Computed values

Calculations on InPdTi (space group P6<sub>3</sub>/mmc, No. 194) with r²SCAN+D3(BJ) yield a mean atomic volume of 17 Å³/atom.
Calculations on Ga<sub>2</sub>SeS (space group R3m, No. 160) with r²SCAN+D3(BJ) yield a mean atomic volume of 23 Å³/atom.
With DFT-r2SCAN, we obtain for Sn<sub>4</sub>Au<sub>5</sub> (space group I4/m, No. 87) a mean atomic volume of 24 Å³/atom.
With DFT-PBEsol, we obtain for HfFe<sub>2</sub>Si<sub>2</sub> (space group Pbcm, No. 57) a mean atomic volume of 13 Å³/atom.
With r²SCAN+D3(BJ), we obtain for CuNi<sub>2</sub>S<sub>6</sub> (space group C2/m, No. 12) a mean atomic volume of 16 Å³/atom.
With DFT-r2SCAN, we obtain for Al<sub>3</sub>GaInY<sub>2</sub>N<sub>7</sub> (space group Cm, No. 8) a mean atomic volume of 13 Å³/atom.
With HSE06+D3, we obtain for RhPoBr (space group C2/m) a mean atomic volume of 26 Å³/atom.
Measurements on SrCO3 (Pnma) find a volume of 12.95 Å³/atom (diffraction). Calculations on SrCO<sub>3</sub> (space group P2<sub>1</sub>/m, No. 11) with DFT-r2SCAN yield a mean atomic volume of 13 Å³/atom.
Measurements on MnTe (P63/mmc) find a volume of 25.25 Å³/atom (diffraction). Calculations on wurtzite MnTe with DFT-PBEsol (remark: not the ground state) yield a mean atomic volume of 31 Å³/atom.
Calculations on PtPdCs<sub>4</sub>Te<sub>4</sub> (space group C2/m, No. 12) with BLYP yield a mean atomic volume of 43 Å³/atom.
With DFT-HSE06, we obtain for ZnMgSSe (space group P6<sub>3</sub>mc, No. 186) a mean atomic volume of 23 Å³/atom.
With DFT-PBEsol, we obtain for Sr<sub>4</sub>Sb<sub>2</sub>O (space group I4mm, No. 107) a mean atomic volume of 30 Å³/atom.